DFT results

RbAs4N3O6 in P6/mmm, No. 191
functional: rev-vdW-DF2
extinction coefficient at 193 nm: 1.502

ZrSiC2 in P3m1, No. 156, (0001) biaxial strain, ε = -1.5%
functional: DFT-PBEsol
volume: 13 Å³ per atom

NaErO2 in I41/amd, No. 141
functional: MACE-MPA-0 (machine-learned potential)
remark: without LO-TO splitting
highest zone-center phonon: 408 cm⁻¹

Au5Ni4 in C2/m, No. 12
functional: EAM (force field)
remark: without LO-TO splitting
highest zone-center phonon: 176 cm⁻¹

Pb4Bi2O in I4/mmm, No. 139
functional: hybrid DFT (HSE06)
calculated band gap: 0.0 eV

Cs2PtTeO6 in P-3m1, No. 164
functional: r2SCAN-L
formation energy: -1.3 eV per atom

cubic potassium hexabromotellurate, -1% uniaxial strain parallel to [001]
functional: DFT (r2SCAN)
remark: doubtful
hole mass (harmonic mean over directions): 1.469 m_e

Sr3Cu2Zn2Sb4 in P-3m1, No. 164
functional: MACE-MPA-0 (machine-learned potential)
bulk modulus: 43 GPa

Sn3SSeTe in Imm2, No. 44
functional: DFT (r2SCAN)
formation energy: -0.3 eV per atom

SnGe4S3Te2 in R3m, No. 160, (0001) biaxial strain, ε = +0.8%
functional: DFT (r2SCAN)
strain normal to the (0001) plane: -1.289 %

Sc4PtNi2Al in R-3m, No. 166, under biaxial strain of -1.5% in the (0001) plane, other dimensions fixed
functional: HSE12s
density of states within about 0.2 eV of the Fermi level: 0.494 states/eV per atom
energy relative to the unstrained cell: 6.512 meV/atom
mean in-plane stress, positive in tension: -4.164 GPa

CaSnC2O6 in R-3
functional: SevenNet-l3i5 (machine-learned potential)
remark: without LO-TO splitting
highest zone-center phonon: 1360 cm⁻¹

BeHgZn3Se5 in C222, No. 21, C2-type order, 40% pairs of dissimilar atoms
functional: hybrid DFT (HSE06)
volume: 23 Å³ per atom

MoCrPt6 in P4/mmm, No. 123, under biaxial strain of +3% in the (100) plane, other dimensions fixed
functional: DFT (r2SCAN)
density of states within about 0.2 eV of the Fermi level: 0.812 states/eV per atom
spin polarisation near the Fermi level: 45.61 %
largest spin moment on one atom: 3.634 μB
energy relative to the unstrained cell: 42.54 meV/atom
mean in-plane stress, positive in tension: 13.81 GPa

BaAg2AlSe4 in I222, No. 23
functional: PET-OMat-S (machine-learned potential)
formation energy: -0.9 eV per atom

Ti2Pt6B in Fm-3m, No. 225
functional: PBEsol+SOC
calculated band gap: 0.0 eV

Mn2CoPb3 in Cmmm, No. 65
functional: PET-OMat-S (machine-learned potential)
bulk modulus: 1 GPa

Ru2Co4Ag in R3m, No. 160
functional: MACE-MPA-0 (machine-learned potential)
bulk modulus: 192 GPa

CaMn2P2 in I4/mmm, No. 139
functional: DFT-PBEsol
volume: 14 Å³ per atom

InAlP2 in P3m1, No. 156, same cell size and shape as InAlAs2
functional: SCAN
electron effective mass: 0.12 electron masses

YRu3B2 in P6/mmm, No. 191
functional: DFT (LDA)
volume: 13 Å³ per atom
experiment: volume 13.13 Å³/atom (diffraction)

HfVSb in I4/mmm, No. 139
functional: DFT (r2SCAN)
lattice constant a: 4.044 Å
lattice constant c: 14.07 Å
density: 10.14 g/cm³
mean distance to the nearest neighbour: 2.802 Å
shortest distance from Sb to its first shell of neighbours: 2.763 Å
longest distance from Sb to its first shell of neighbours: 2.924 Å

TiCo5 in Cm, No. 8
functional: EAM (force field)
bulk modulus: 165 GPa

YBa2Ag3O6 in P4/mmm, No. 123
functional: MACE-MPA-0 (machine-learned potential)
formation energy: -1.7 eV per atom